Calculated properties

| Compound | Symmetry | Case | Functional | Remark | Highest zone-center phonon frequency [cm⁻¹] | expt. |
|---|---|---|---|---|---|---|
| In2MnF4 | I4/mmm | - | CHGNet 0.3.0 (machine-learned potential) | without LO-TO splitting | 379 | - |
| LaLuScAlO₆ | R3, No. 146 | - | MACE-MPA-0 (machine-learned potential) | without LO-TO splitting | 642 | - |
| Al₂TaNbO₈ | I-4m2, No. 119 | - | MACE-MPA-0 (machine-learned potential) | without LO-TO splitting | 908 | - |
| Hf₂GeSiO₈ | C2/m, No. 12 | - | SevenNet-0 (machine-learned potential) | without LO-TO splitting | 804 | - |
| Ge₂BiSc₃Te₈ | Pm, No. 6 | - | PET-OMAD-S (machine-learned potential) | without LO-TO splitting | 258 | - |
| Al₂CoCu | P4/mmm, No. 123 | uniaxial strain ε = +2.4% along [110] | MACE-MPA-0 (machine-learned potential) | without LO-TO splitting | 348 | - |
| Be₂RuPt | P4/mmm, No. 123 | pressurized to 4 GPa | DFT-PBEsol | without LO-TO splitting | 517 | - |
| ordered SnS₀.₅Se₀.₅ | Pmn2₁, No. 31 | pressurized to 4 GPa | r2SCAN+rVV10 | without LO-TO splitting | 268 | - |
| GaSe | P-6m2 | - | CHGNet 0.3.0+D3(BJ) (machine-learned potential) | without LO-TO splitting | 202 | highest zone-centre phonon 306 cm⁻¹ (Raman) |
| ordered Ga₀.₅Al₀.₅N | P3m1, No. 156 | - | DFT-PBE | without LO-TO splitting | 794 | - |
| Cd3ZnS3Se | R3m | +2.4% biaxial strain in the (10-10) plane, other dimensions held | DFT-PBEsol | without LO-TO splitting | 268 | - |
| cubic LaAlO₃ | - | uniaxial strain ε = +3% along [111] | PET-OMAD-S (machine-learned potential) | without LO-TO splitting | 636 | - |
| Au₁₂Sn₃Sb | Pmm2, No. 25 | - | MACE-MPA-0 (machine-learned potential) | without LO-TO splitting | 115 | - |
| L10 PtPd | - | under biaxial strain of -1% in the (001) plane | MACE-MPA-0 (machine-learned potential) | without LO-TO splitting | 191 | - |
| Ga2AlP2As | P3m1 | - | DFT-PBE | without LO-TO splitting | 411 | - |
| Ca₃PbF₈ | Pm-3m, No. 221 | - | SevenNet-0 (machine-learned potential) | without LO-TO splitting | 372 | - |
| MnIn2O4 | Fd-3m | +1.5% biaxial strain in the (001) plane | DFT-PBE | without LO-TO splitting | 516 | - |
| MnFe₂PtNi₈ | Pmm2, No. 25 | - | PET-OMat-S (machine-learned potential) | without LO-TO splitting | 273 | - |
| hcp Hf | - | - | DFT-PBE | without LO-TO splitting | 99 | - |
| Co₂Ni₂Cu | R3m, No. 160 | - | PET-OMat-S (machine-learned potential) | without LO-TO splitting | 277 | - |
| ordered Mg₀.₅Zn₀.₅O | P3m1, No. 156 | uniaxial strain ε = -3% along [0001] | DFT-PBEsol | without LO-TO splitting | 543 | - |
| ordered RbBr₀.₇₅Cl₀.₂₅ | Pm-3m, No. 221 | - | PET-OMAD-S (machine-learned potential) | without LO-TO splitting | 94 | - |
| Mg₄SnSiO₈ | P3m1, No. 156 | - | DFT-PBEsol | without LO-TO splitting | 892 | - |
| TiGe | F-43m, No. 216 | - | PET-OMat-S (machine-learned potential) | without LO-TO splitting | 246 | - |
| Ga₂AlP₃ | I-4m2, No. 119 | under biaxial strain of +0.75% in the (001) plane | DFT-PBEsol | without LO-TO splitting | 439 | - |
| PdNi | P-6m2, No. 187 | - | DFT-PBEsol | without LO-TO splitting | 262 | - |
| dhcp Al | P6₃/mmc, No. 194 | under biaxial strain of +3% in the (0001) plane | EAM (force field) | without LO-TO splitting | 317 | - |
| niggliite (PtSn) | - | - | CHGNet 0.3.0 (machine-learned potential) | doubtful: it relaxed to a cell whose proportions differ from the given one's by over 8%; without LO-TO splitting | 112 | - |
| LiPtO₆Cl | P312, No. 149 | - | PET-OMAD-S (machine-learned potential) | without LO-TO splitting | 710 | - |
| GaP | F-43m | on the lattice of InP | GFN1-xTB (tight binding) | without LO-TO splitting | 224 | unstrained GaP (zinc blende, F-43m): highest zone-centre phonon 367 cm⁻¹ (Raman spectroscopy) |
| ordered Si₀.₂₅Ge₀.₇₅ | P3m1, No. 156 | - | DFT-PBEsol | without LO-TO splitting | 395 | - |
| TaNb₂C₃ | I4/mmm, No. 139 | - | PET-OMAD-S (machine-learned potential) | without LO-TO splitting | 620 | - |